With PBEsol, we obtain for ordered Ga2Se2Te0.5S0.5 in #25 a heat of formation of -0.52 eV per atom.

With r2SCAN+SOC, we obtain for a neutral Y vacancy (VY) (next to 3 Ge and 3 Se) in ordered Y3GeSe1.5S0.5 in #2 (36-site supercell, all Δμ = 0 relative to the elemental phases) (remark: doubtful: it includes the strain energy of another functional's geometry) a defect formation enthalpy ΔH_f of 3.76 eV.

With HSE06+D3, we obtain for a 2D form of ordered Hf0.25Zr0.25Ti0.5S2 in #12 (2-layer stack) a cleaving energy of 0.26 J/m2.

With r²SCAN, we obtain for a neutral O vacancy (VO) (site 7 of 8) in Cd3Ga2GeO8 in #8 (28-site supercell, all Δμ = 0 relative to the elemental phases) a defect formation enthalpy ΔH_f of 4.74 eV.

Calculations on Ga substituting for Co (site 1 of 2) in Co3Se4O10Cl2 in C2/m (1 in 6) with vdW-DF2 (remark: doubtful: it includes the strain energy of another functional's geometry) yield a ΔE_sub of -2.24 eV.

With PET-MAD-S 1.6 (machine-learned potential), we obtain for Cu substituting for Au (site 2 of 2) in ScRhAu2 in I-4m2 (1 in 16) a ΔE_sub of 0.47 eV.

Calculations on a neutral As vacancy (VAs) (site 6 of 6) in InGa3Al2As6 in #1 (supercell of 24 atoms) with PBEsol (remark: doubtful) yield a cell spin magnetic moment of 0.332 μB and a largest single-site spin moment (m_max) of 0.040 μB.

With MVS, we obtain for Mg substituting for Au in purple plague (AuAl2) in Fm-3m (1 in 8) a mean density of states in a window of roughly ±0.4 eV centred on E_F of 0.258 states/eV per atom.

Calculations on a neutral Cd vacancy (site 1 of 4) in Cd4Zn2S5Te in Cm (24-atom cell, from the pure elements) with vdW-DF2 (remark: doubtful: it includes the strain energy of another functional's geometry) yield a defect formation enthalpy ΔH_f of 2.74 eV.

Calculations on Sc5Pd4Si6 in #12 with AM05 yield a mean density of states in a window of roughly ±0.4 eV centred on E_F of 0.346 states/eV per atom.

With LDA, we obtain for an In-on-Pb substitution (InPb) (site 2 of 4) in ordered Pb2CdSe1.5Te1.5 in #8 (substitution level 1/12) a ΔE_sub of 0.21 eV.

With r²SCAN, we obtain for a Sb-on-As substitution (SbAs) (site 2 of 3) in InAl5N3As3 in #8 (16.7% Sb doping) a unit cell dimension a of 13.43 Å, a unit-cell edge length b of 3.654 Å, a c-axis lattice parameter of 8.641 Å, a ⟨d⟩ from the doped site to its 4 NNs of 2.541 Å and a lattice volume change on a per-atom basis of 2.425 %.

With PBEsol, we obtain for the tetragonal scheelite LuNbO4(001) surface (8.1 Å slab) an electron affinity of 3.75 eV.

With r2SCAN+rVV10, we obtain for a sheet of Tl2HfSe3 in P21/m (1 layer) an electron affinity of 3.17 eV.

With PBEsol, we obtain for a Cr-on-Mo substitution (CrMo) in La2MoO6 in #14 (substitution level 1/4) (remark: doubtful) a calculated maximum bandgap in the neighbourhood of the Fermi energy of 1.130 eV. Measurements on undoped La2MoO6 (I-42m) find a band gap of 3.65 eV (powder, absorption edge from reflection spectrum).

With r2SCAN+SOC, we obtain for a neutral Te-on-Tl antisite (TeTl) (next to 12 Te and 2 Tl) in Tl2SnTe5 in #69 (32-site supercell, all Δμ = 0 relative to the elemental phases) (remark: doubtful: it includes the strain energy of another functional's geometry) a defect formation enthalpy ΔH_f of 1.85 eV.

With SOGGA11-X, we obtain for CsTl2NbTeSe3 in Cm (remark: doubtful: it includes the strain energy of another functional's geometry) a formation energy referenced to the I-42m phases of CsTl2NbTe4 and CsTl2NbSe4 of -1.741 meV/atom.

Calculations on a neutral Cu vacancy (VCu) (site 3 of 3) in Sr2Cu4GeAs3 in #115 (30-site supercell, all Δμ = 0 relative to the elemental phases) with MS-B86bl (remark: doubtful: it includes the strain energy of another functional's geometry) yield a defect formation enthalpy ΔH_f of 0.54 eV.

Calculations on Sr2NiSbO6 in Fm-3m with PBEsol yield a cell volume per atom of 11.9 Å³ per atom.

Calculations on the ScNb2B4(100) surface in #71 (7.8 Å slab) with r²SCAN yield a mean density of states in a window of roughly ±0.2 eV centred on E_F of 0.454 states/eV per atom.

Calculations on a sheet of H2CoO2 in P-3m1 (4 layers) with LDA yield a WF of 1.95 eV.

Calculations on Cs3Au2I in #123 with r²SCAN yield a unit cell dimension a of 4.412 Å and a c-axis lattice parameter of 13.14 Å.

With HSE06, we obtain for the CaY2Se4(110) surface in #74 (5.8 Å slab) a calculated direct gap E_g,dir of 3.042 eV.

Calculations on a Zn-on-Ag substitution (ZnAg) in Mo5Ag2 in #139 (10% Zn doping) with rMS-RPBEl (remark: doubtful: the cells may differ in a second way, such as a distortion that only some of them made, so their differences needn't come from the stated change) yield a mean density of states in a window of roughly ±0.4 eV centred on E_F of 0.734 states/eV per atom.